Within HSEsol, Li2MoO6Te (space group No. 14) is found to have a volume of 11.8 Å³ per atom. In the lab, it shows a volume of 12.17 Å³/atom (293 K, diffraction).
monoclinic HfO2 (space group P21/c) was studied in PET-OMATPES (a learned potential that was trained on r²SCAN), at its own relaxed structure and not DFT's, where its volume equals 11.4 Å³ per atom. In experiments on it, the volume is 11.53 Å³/atom (diffraction).
Within BLYP, K3SmGa3B12S12I (space group P6322) is found to have a volume of 22.6 Å³ per atom. In experiments on K3SmGa3B12S12I (P6322), the volume is 21.05 Å³/atom (293 K, diffraction).
Within PBE0, CdCsSe3Sm (space group No. 63) is found to have a volume of 33.2 Å³ per atom. In the lab, it shows a volume of 31.66 Å³/atom (153 K, diffraction).
zabuyelite (lithium carbonate) was studied in rVV10, where its volume equals 9.7 Å³ per atom. Measurements on it find a volume of 9.88 Å³/atom (diffraction).
reedmergnerite (BNaO8Si3) was studied in r²SCANh, where its volume equals 11.2 Å³ per atom. Measurements on BNaO8Si3 (P-1) find a volume of 11.33 Å³/atom (diffraction).
TiAu2 (space group I4/mmm) was studied in OFR2, where its volume equals 16.6 Å³ per atom. In experiments on it, the volume is 16.74 Å³/atom (diffraction).
Within RPBE, rock-salt yttrium monosulfide is found to have a volume of 21.7 Å³ per atom. Experiment gives it a volume of 20.65 Å³/atom (diffraction).
Within revTPSS, chalcopyrite-type zinc silicon phosphide is found to have a volume of 18.9 Å³ per atom.
Within BEEF-vdW, BaS2Sn (space group No. 14) is found to have a volume of 31.0 Å³ per atom. In experiments on BaS2Sn (P21/c), the volume is 28.57 Å³/atom (diffraction).
Within PBE+D3, Hg3Te4Tl2 (space group No. 15) is found to have a volume of 31.7 Å³ per atom. Experiment gives it a volume of 31.42 Å³/atom (293 K, diffraction).
Within revPBE, Pb2VO2(SeO3)2Cl (space group P21) (remark: it relaxed far from the starting structure) is found to have a volume of 19.2 Å³ per atom. Experiment gives it a volume of 15.75 Å³/atom (293 K, diffraction).
Within optB88-vdW, Pb2Pd (space group No. 140) is found to have a volume of 24.3 Å³ per atom. As measured, Pb2Pd (I4/mcm) has a volume of 22.95 Å³/atom (diffraction).
Within PBE0, NaP2S6Yb (space group No. 2) is found to have a volume of 22.6 Å³ per atom.
TbInO3 (space group P63cm) was studied in r²SCAN+D3, where its volume equals 14.0 Å³ per atom. Experimentally, TbInO3 (P63cm) has a volume of 14.14 Å³/atom (273 K, diffraction).
cubanite (CuFe2S3) (space group No. 62) was studied in rVV10, where its volume equals 18.2 Å³ per atom. When CuFe2S3 (Pnma) is measured, the volume is 18.59 Å³/atom (diffraction).
Within revPBE+D3, aragonite CaCO3 (space group Pnma) is found to have a volume of 11.4 Å³ per atom. When CaCO3 (Pnma) is measured, the volume is 12.52 Å³/atom (diffraction).
Bi2WO6 (space group Pca21) was studied in r²SCAN0, where its volume equals 13.7 Å³ per atom. In the lab, Bi2WO6 (Pca21) shows a volume of 13.53 Å³/atom (296 K, diffraction).
B2 PtSc (space group No. 221) was studied in optB88-vdW, where its volume equals 17.9 Å³ per atom. In experiments on PtSc (Pm-3m), the volume is 17.45 Å³/atom (diffraction).
Within HSE06 hybrid DFT, copper metaborate CuB2O4 is found to have a volume of 8.8 Å³ per atom. When CuB2O4 (I-42d) is measured, the volume is 8.82 Å³/atom (diffraction).
HgCl2 (space group Pnma) was studied in r²SCANh, where its volume equals 28.3 Å³ per atom. Experiment gives it a volume of 27.37 Å³/atom (diffraction).
Within optB88-vdW, CaC2-type LuC2 (space group I4/mmm) is found to have a volume of 12.8 Å³ per atom.
Within vdW-DF2, Cs2F6KMn (space group No. 225) is found to have a volume of 19.5 Å³ per atom.
URu2Si2 (space group I4/mmm) was studied in HSEsol, where its volume equals 16.1 Å³ per atom. When URu2Si2 (I4/mmm) is measured, the volume is 16.40 Å³/atom (diffraction).